Calculated properties

| Compound | Symmetry | Case | Theory | Remark | Mean atomic volume [Å³/atom] | experimental value |
|---|---|---|---|---|---|---|
| ZnIn4P4O | R3m, rhombohedral | - | SevenNet-0 (machine-learned potential) | - | 23.8 | - |
| Zr2Ti4TaMoGe4 | I4mm, tetragonal | - | DFT (r2SCAN) | - | 16.9 | - |
| HfV2N2 | Immm, orthorhombic | - | r2SCAN+SOC | - | 11.5 | - |
| IrAgCoCu | P3m1, trigonal | - | DFT (r2SCAN) | - | 13.7 | - |
| Fe6CoAl | P4/mmm, tetragonal | - | EAM (force field) | - | 12.0 | - |
| ZrW3S5Te3 | P3m1, trigonal | - | r2SCAN+D3(BJ) | - | 21.2 | - |
| Nb4W2AgCu | R-3m, rhombohedral | - | SevenNet-0 (machine-learned potential) | - | 16.9 | - |
| tetragonal Mo2N | - | - | DFT (r2SCAN) | - | 12.0 | volume 11.76 Å³/atom (diffraction) |
| LaIrPd | Imma, orthorhombic | - | DFT (r2SCAN) | - | 19.3 | - |
| AgCuInGaSe4 | I-4, tetragonal | biaxially strained by +2% in the (100) plane | DFT (r2SCAN) | - | 25.0 | - |
| Mg4PdAg2 | R-3m, rhombohedral | - | PET-OMat-S (machine-learned potential) | - | 19.6 | - |
| C17H15NO4 | P1, triclinic | at a pressure of 6 GPa | r2SCAN+D4 | doubtful: the cell isn't fully relaxed | 7.5 | C17H15NO4 (P1) at ambient pressure: volume 10.02 Å³/atom (293 K, diffraction) |
| BiHfZr2N4 | P2/m, monoclinic | - | vdW-DF3-opt1 | - | 13.0 | - |
| Ca2SnO4 | Pbam, orthorhombic | - | PET-MAD-S 1.6 (machine-learned potential) | - | 13.0 | volume 13.02 Å³/atom (diffraction) |
| ordered Ca3Sn0.5Si0.5O | P4/mmm, tetragonal | ordered, space group P4/mmm, 67% unlike pairs | mBEEF | - | 22.2 | - |
| Nb6C5N | P-31m | -0.5% biaxial strain in the (0001) plane | PET-OMAD-S (machine-learned potential) | - | 10.8 | - |
| TiNb3Ga4 | Pmm2, orthorhombic | biaxially strained by +2% in the (001) plane | PET-MAD-S 1.6 (machine-learned potential) | - | 16.9 | - |
| PbMgSn2S4 | Cmmm, orthorhombic | - | DFT (PBEsol) | - | 22.6 | - |
| NaUO4 | R-3m, rhombohedral | biaxially strained by +2.4% in the (0001) plane | OFR2 | - | 13.5 | unstrained NaUO4 (R-3m): volume 13.28 Å³/atom (diffraction) |
| LuOI | P4/nmm, tetragonal | - | r2SCAN+D3(BJ) | - | 22.6 | volume 22.80 Å³/atom (293 K, diffraction) |
| Al2SSeTe | Cm, monoclinic | - | DFT-LDA | - | 25.1 | - |
| Pb2CdSnTe4 | Cmmm, orthorhombic | - | DFT (PBEsol) | - | 31.1 | - |
| Fe4PtNi | P6/mmm, hexagonal | biaxially strained by -2% in the (0001) plane | PET-OMat-S (machine-learned potential) | - | 11.1 | - |
| Cu2HgAl2S5 | P1, triclinic | ordered, space group Cm, 37% unlike pairs | DFT (PBEsol) | - | 19.8 | - |